Ni2ZrAl (Fm-3m): calculated and measured properties

### Lattice constant a
| source | value | notes |
|---|---|---|
| HSE06+D3 | 5.994 Å | calculated |
| BLYP | 6.203 Å | calculated |
| r²SCAN | 6.083 Å | calculated |
| PBE | 6.129 Å | calculated |
| LDA | 5.999 Å | calculated |
| r2SCAN0 | 6.068 Å | calculated |
| PBEsol | 6.057 Å | calculated |
| revTPSS | 6.062 Å | calculated |
| vdW-DF2 | 6.244 Å | calculated |
| MS2 | 6.076 Å | calculated |
| rev-vdW-DF2 | 6.097 Å | calculated |
| vdW-DF3-opt2 | 6.09 Å | calculated |
| PBE0 | 6.082 Å | calculated |
| r2SCAN+D3 | 6.053 Å | calculated |
| expt. | 6.12 Å | - |

### Band gap
| source | value | notes |
|---|---|---|
| optB88-vdW | 0.00 eV | calculated |
| PBE | 0.00 eV | calculated |
| LDA | 0.00 eV | calculated |
| LAK | 0.00 eV | calculated |
| HISS | 0.00 eV | calculated |
| PBEsol | 0.00 eV | calculated |
| HSE06 | 0.00 eV | calculated |
| SCAN | 0.00 eV | calculated |
| r²SCAN | 0.00 eV | calculated |
| expt. | 0 eV | Heusler, a metal, no gap |

### Debye temperature
| source | value | notes |
|---|---|---|
| r²SCAN | 317 K | calculated |
| PET-OMAD-S (machine-learned potential) | 320.5 K | calculated |
| expt. | 276 K | Heusler |